Crystal & Space group & System & experimental value & Functional & Result \\
\hline
Co$_2$B & I4/mcm, no. 140 & (312) facet & - & DFT (r2SCAN) & surface energy 2.78 J/m² \\
LiMoN$_2$ & P6$_3$/mmc, no. 194 & - & - & DFT (r2SCAN) & current spin polarization (I$_{maj}$ − I$_{min}$)/(I$_{maj}$ + I$_{min}$) -9 %; smallest principal value of the plasma frequency tensor 3.14 eV; ω$_p$ (maximum over directions) 4.66 eV; ρλ product 10.0 10⁻¹⁶ Ω m²; ρ$_{0λ}$ along the optimal transport axis 8.0 10⁻¹⁶ Ω m²; ρ × λ (worst-case axis) 19.9 10⁻¹⁶ Ω m² \\
NaCu2SiS2F3 & P2 & (11-2) surface & - & DFT (r2SCAN) & surface energy 0.41 J/m² \\
(SOF$_3$)(BF$_4$) & P3m1, no. 156 & - & - & hybrid DFT (HSE06) & computed minimum direct band gap 6.34 eV \\
IrAlGe & F-43m & - & - & DFT (r2SCAN) & cell volume per atom 16.7 A^3/atom \\
ScC & Pmmn, no. 59 & - & - & DFT (r2SCAN) & largest site-resolved magnetic moment 0.04 Bohr magnetons; saturation magnetization 0.03 T; absolute DOS spin polarization at E$_F$ 2 % \\
NiO & Fm-3m & - & band gap = 4.3 eV (rocksalt (cubic)) & r2SCAN+DMFT at 600 K with no U on the anions & photon energy at which an insulator's DMFT absorption coefficient reaches 5 μm⁻¹ 4.4 eV; solar absorptance α$_s$ of a 200 nm thick film (DMFT) 0.0 %; α$_{DMFT}$(λ = 633 nm) 0.0 per μm; reflectance at a wavelength of 633 nm from dynamical mean-field theory 11 %; computed paramagnetic bandgap E$_g$ in the dynamical mean-field theory optics calculation 3.0 eV \\
BiSbTe$_3$ & R3m, no. 160 & temperature: 600, bands: hse06, carriers: holes, doping: 19 & - & phonons at Γ and the response to a field (r2SCAN+rVV10) & DC dielectric constant specified in the AMSET settings 104.4; effective polar optical phonon energy 17 meV \\
Na$_2$Zn$_9$Al$_8$ & P6$_3$/mmc, no. 194 & - & - & DFT (r2SCAN) & ρ 4.50 g/cm^3; energy relative to competing phases 48 meV atom⁻¹; cohesion energy 2.33 eV atom⁻¹; total density of states (TDOS) at E$_F$ 0.28 per eV per atom \\
MgInBr$_3$ & R$\bar{3}$, no. 148 & - & - & r2SCAN+rVV10 & ΔH$_f$ -1.26 eV atom⁻¹ \\
Ba$_4$Al$_6$O$_{13}$ & P6$_3$mc, no. 186 & - & - & DFT (r2SCAN) & computed minimum direct band gap 1.29 eV \\
chernovite-(Y) (YAsO$_4$) & - & - & volume = 12.40 Å³/atom (diffraction) & DFT (r2SCAN) & cell volume per atom 13.1 A^3/atom \\
LiPtAl$_2$ & Fm$\bar{3}$m, no. 225 & (111) facet & - & DFT (PBEsol) & surface energy 1.33 J/m² \\
NaLiGa$_2$ & Cmcm, no. 63 & spin polarization neglected & - & r2SCAN+rVV10 & ρ 3.96 g/cm^3; cohesion energy 2.36 eV atom⁻¹; total density of states (TDOS) at E$_F$ 0.19 per eV per atom \\
InGe2S & P-3m1 & (0001) surface & - & r2SCAN+rVV10 & ionization potential 5.46 eV \\
HfTiC$_2$ & R$\bar{3}$m, no. 166 & - & - & DFT (r2SCAN) & cell volume per atom 11.3 A^3/atom \\